{"compound": "calcium gallium oxide (CaGa4O7)", "space_group": "C2/c", "system": "+2% (001) biaxial strain", "method": "PBE+D3", "mean electron mass [m_e]": 0.35}
{"compound": "Sc3BN4", "space_group": "P2_1/m", "method": "DFT-PBEsol", "mean electron mass [m_e]": 0.47}
{"compound": "Te2MoO9", "space_group": "P-3m1", "method": "DFT-PBE", "lattice constant a [Å]": 5.390, "lattice constant c [Å]": 6.597, "density [g/cm³]": 4.953, "mean distance to the nearest neighbour [Å]": 1.901, "shortest distance from O to its first shell of neighbours [Å]": 1.898, "longest distance from O to its first shell of neighbours [Å]": 1.912}
{"compound": "copper silver chloride (CuAgCl2)", "space_group": "P4/mmm", "method": "DFT-PBE", "volume [Å³/atom]": 20.0}
{"compound": "Pd4GePb", "space_group": "P-6m2", "method": "SevenNet-l3i5 (machine-learned potential)", "bulk modulus [GPa]": 135}
{"compound": "H2SeO3", "space_group": "P1", "method": "vdW-DF-cx", "theoretical band gap [eV]": 3.77}
{"compound": "MgFBr", "space_group": "P6_3/mmc", "system": "uniaxial [1-100] strain of +2.4%, laterally clamped", "method": "LAK", "mean electron mass [m_e]": 0.39}
{"compound": "magnesium zinc oxide (Mg2ZnO3)", "space_group": "P-3m1", "system": "uniaxial strain ∥ [0001]: +2%", "method": "DFT-PBE", "remark": "without LO-TO splitting", "top optical phonon [cm-1]": 593}
{"compound": "NiAs-type NiBi", "space_group": "P63/mmc", "system": "+1% uniaxial strain along [0001]", "method": "r²SCAN+SOC", "volume [Å³/atom]": 19.3}
{"compound": "CdPbSSe", "space_group": "R3m", "method": "DFT-HSE06", "theoretical smallest direct gap [eV]": 2.467}
{"compound": "dolomite-type SrB2SnO6", "system": "+1% (0001) biaxial strain", "experiment": "unstrained SrB2SnO6 (R-3): volume = 11.82 Å³/atom (diffraction)", "method": "DFT-PBE", "volume [Å³/atom]": 12.4}
{"compound": "Ti3Ir3Ge2Si", "space_group": "P3", "method": "DFT-PBE", "energy of formation [eV/atom]": -0.78}
{"compound": "Nb2TaCN2", "space_group": "I4mm", "method": "MS2", "density of states within about 0.2 eV of the Fermi level [states/eV per atom]": 0.409}
{"compound": "vanadium niobium oxide (VNbO5)", "space_group": "Pm", "method": "DFT-PBEsol", "volume [Å³/atom]": 12.3}
{"compound": "yttrium gallium aluminum nitride (YGaAl2N4)", "space_group": "P3m1", "system": "uniaxial strain ∥ [0001]: -2%", "method": "DFT-PBE", "remark": "without LO-TO splitting", "top optical phonon [cm-1]": 798}
{"compound": "Li4Fe4As3Bi", "space_group": "P4mm", "method": "DFT-PBEsol", "volume [Å³/atom]": 15.1}
{"compound": "Ge2PbC3", "space_group": "P3m1", "method": "MACE-MPA-0 (machine-learned potential)", "remark": "doubtful: it relaxed to a cell whose proportions differ from the given one's by over 8%", "energy of formation [eV/atom]": 0.80}
{"compound": "intermetallic Cd7Sn", "space_group": "P4/mmm", "method": "DFT (LDA)", "volume [Å³/atom]": 20.6}
{"compound": "barium nickel fluoride (BaNiF4)", "space_group": "Cmc2_1", "system": "uniaxial strain ∥ [100]: +1.5%", "method": "PET-OMat-S (machine-learned potential)", "energy relative to the unstrained cell [meV/atom]": 0.933, "uniaxial stress, positive in tension [GPa]": 1.294}
{"compound": "HfTiTa2N4", "space_group": "P2/m", "method": "SevenNet-l3i5 (machine-learned potential)", "lowest optical phonon at the zone centre (negative if imaginary) [cm⁻¹]": -87.21}
{"compound": "NbCrCN", "space_group": "P3m1", "system": "at the lattice parameters of NbMoCN", "method": "DFT-PBE", "remark": "doubtful", "resistivity times mean free path, ρλ (in the basal plane) [10⁻¹⁶ Ω m²]": 14.48, "resistivity times mean free path, ρλ (along c) [10⁻¹⁶ Ω m²]": 29.46}
{"compound": "ordered Hf0.25Ti0.75O2", "space_group": "Cm", "method": "DFT-PBEsol", "volume [Å³/atom]": 12.6}
{"compound": "Sn2HfSiO8", "space_group": "Cmm2", "method": "MACE-MPA-0 (machine-learned potential)", "volume [Å³/atom]": 11.3}
{"compound": "yttrium aluminum oxide (YAl3O6)", "space_group": "R3", "system": "at the lattice parameters of ScAl3O6", "method": "DFT-HSE06", "theoretical smallest direct gap [eV]": 7.323}
{"compound": "strontium ytterbium magnesium antimonide (SrYbMg4Sb4)", "space_group": "P2/m", "method": "PET-OMat-S (machine-learned potential)", "lowest optical phonon at the zone centre (negative if imaginary) [cm⁻¹]": 34.97}
{"compound": "Sn4PbGe3", "space_group": "P3m1", "method": "SevenNet-l3i5 (machine-learned potential)", "volume [Å³/atom]": 31.8}
{"compound": "strontium titanium oxide (SrTiO3)", "space_group": "P4mm", "system": "at the lattice parameters of BaTiO3", "experiment": "unstrained SrTiO3 (cubic perovskite, Pm-3m): band gap = 3.2 eV", "method": "DFT-PBE", "theoretical band gap [eV]": 1.91}
{"compound": "Cd4GeSiO8", "space_group": "P3m1", "method": "AM05", "theoretical smallest direct gap [eV]": 0.977}
{"compound": "wurtzite CdS", "experiment": "shear modulus = 15 GPa (hexagonal, polycrystal, 293 K), Young's modulus = 45 GPa, C11 = 90.7 GPa, C12 = 53.21 GPa (hexagonal, single crystal, 298 K), C13 = 47.3 GPa, C33 = 91.83 GPa (B4 (α-ZnS type), 300 K)", "method": "MACE-MPA-0+D3(BJ) (machine-learned potential)", "shear modulus (Hill average) [GPa]": 11.34, "Young's modulus (Hill average) [GPa]": 31.86, "elastic constant C11 [GPa]": 71.05, "elastic constant C12 [GPa]": 53.87, "elastic constant C13 [GPa]": 40.72, "elastic constant C33 [GPa]": 88.54}
{"compound": "cadmium gallium nitride (Cd3GaN)", "space_group": "Pm-3m", "method": "AM05", "theoretical band gap [eV]": 0.00}
{"compound": "indium gallium aluminum nitride (In3GaAl2N6)", "space_group": "Cm", "method": "MACE-MPA-0 (machine-learned potential)", "volume [Å³/atom]": 13.3}
{"compound": "indium nitride (InN)", "system": "at 4.5 GPa", "method": "PBE+D3", "lowest optical phonon at the zone centre (negative if imaginary) [cm⁻¹]": 77.31}